We ran MACE-MPA-0+D3(BJ) (machine-learned potential) on ordered BiTe$_{0.5}$Se$_{0.5}$ (space group P3m1) and found that its isotropic shear modulus μ (Hill approximation) is 18.02 GPa, its Young's modulus (Voigt–Reuss–Hill average) is 47.43 GPa, its C$_{11}$ is 72.05 GPa, its C$_{12}$ is 28.31 GPa, its C$_{13}$ is 33.73 GPa and its C$_{33}$ is 53.25 GPa.
We ran MACE-MPA-0 (machine-learned potential) on GaVCGe (space group P3m1) and found that its isotropic shear modulus μ (Hill approximation) is 22.65 GPa, its Young's modulus (Voigt–Reuss–Hill average) is 62.07 GPa, its C$_{11}$ is 123.5 GPa, its C$_{12}$ is 78.64 GPa, its C$_{13}$ is 56.24 GPa and its C$_{33}$ is 100.9 GPa.
In the lab, Ge (Fd-3m) shows a shear modulus of 55 GPa (polycrystal, 298 K) and a Young's modulus of 138 GPa. When BC8 germanium is calculated with SevenNet-l3i5 (machine-learned potential), the isotropic shear modulus μ (Hill approximation) is 13.49 GPa, the Young's modulus (Voigt–Reuss–Hill average) is 37.15 GPa and the energy relative to the diamond cubic phase is 107.2 meV per atom.
When Si3N4 (Fd-3m) is measured, the shear modulus is 148 GPa (γ, spinel, nanoindentation) and the Young's modulus is 583.8 GPa (cubic spinel (gamma), ceramic, Brillouin scattering). We ran DFT-PBE on γ-trisilicon tetranitride (space group Fd-3m) and found that its isotropic shear modulus μ (Hill approximation) is 247.8 GPa, its Young's modulus (Voigt–Reuss–Hill average) is 580.1 GPa, its C$_{11}$ is 513.5 GPa, its C$_{12}$ is 183.7 GPa and its C$_{44}$ is 325.5 GPa.
When CuSn$_4$ (space group Ccce) is calculated with PET-MAD-S 1.6 (machine-learned potential) (remark: doubtful), the isotropic shear modulus μ (Hill approximation) is 17.76 GPa, the Young's modulus (Voigt–Reuss–Hill average) is 48.31 GPa, the Poisson's ratio from the Hill-averaged bulk and shear moduli is 0.360, the polycrystalline longitudinal sound velocity is 3.366 km/s, the transverse sound velocity v$_t$ of the polycrystalline aggregate is 1.574 km/s and the Debye temperature from elastic constants is 180.6 K.
We ran PET-OMat-S (machine-learned potential) on Ge3C (space group R3m) and found that its isotropic shear modulus μ (Hill approximation) is 46.19 GPa, its Young's modulus (Voigt–Reuss–Hill average) is 116.6 GPa, its C$_{11}$ is 131.3 GPa, its C$_{12}$ is 44.11 GPa, its C$_{13}$ is 53.40 GPa and its C$_{33}$ is 181.4 GPa.
We ran PET-MAD-S 1.6+D3(BJ) (machine-learned potential) on Y$_2$Sc$_3$In$_2$N$_7$ (space group Imm2) and found that its isotropic shear modulus μ (Hill approximation) is 118.2 GPa, its Young's modulus (Voigt–Reuss–Hill average) is 291.8 GPa, its Poisson's ratio from the Hill-averaged bulk and shear moduli is 0.234, its polycrystalline longitudinal sound velocity is 7.500 km/s, its transverse sound velocity v$_t$ of the polycrystalline aggregate is 4.418 km/s and its Debye temperature from elastic constants is 627.4 K.
We ran SevenNet-0 (machine-learned potential) on NaHSn$_2$O$_5$ (space group Cm) and found that its isotropic shear modulus μ (Hill approximation) is 23.58 GPa, its Young's modulus (Voigt–Reuss–Hill average) is 61.63 GPa, its Poisson's ratio from the Hill-averaged bulk and shear moduli is 0.307, its polycrystalline longitudinal sound velocity is 4.294 km/s, its transverse sound velocity v$_t$ of the polycrystalline aggregate is 2.267 km/s and its Debye temperature from elastic constants is 315.1 K.